First-principles data

Crystal & Symmetry & System & Theory & Result & experiment \\
\hline
Mg2CdZn3O6 & P3m1 & -1% biaxial strain in the (11-20) plane & PBEsol+D3 & direction-averaged hole mass mh (harmonic mean) 1.099 mₑ; energy difference ΔE with respect to the unstrained lattice 2.301 meV atom⁻¹; ⟨σ∥⟩ (tension positive) -3.597 GPa & - \\
germanium monosulfide (GeS) & - & atomically thin sheet & LDA & theoretical Eg^dir 1.798 eV & - \\
rock-salt ZnTe & Fm-3m & - & SevenNet-l3i5 (machine-learned potential) & E − E(P63mc, form 1) 299.4 meV atom⁻¹ & - \\
HfSn3S2Se6 & P3m1 & +1.6% biaxial strain in the (0001) plane & GLLB-SC & electron band mass 0.49 mₑ & - \\
akimotoite (magnesium metasilicate) & R-3 & - & GGA-PBEsol & mass density 3.773 g cm⁻³; average nearest-neighbor distance ⟨dNN⟩ 1.818 Å; lattice constant a 4.748 Å; unit cell dimension c 13.58 Å; minimum nearest-neighbour distance for Mg 1.996 Å & density 3.81 g/cm³ (ilmenite, from X-ray cell), a = 4.728, c = 13.558 Å (single crystal, single-crystal X-ray diffraction) \\
zirconium tin sulfide (ZrSn3S8) & - & atomically thin sheet & r2SCAN+rVV10 & electron affinity 5.91 eV & - \\
Hg6SSe2Te3 & P3m1 & - & GGA-PBEsol & c44 12.08 GPa; ν_VRH 0.363; aggregate compressional wave velocity VP 2.865 km/s; isotropic aggregate VS 1.327 km/s; Debye temperature (elastic) 141.4 K & - \\
EuOs2C2 & Fddd & - & PBE+U & net spin moment 1.40 μB per atom & - \\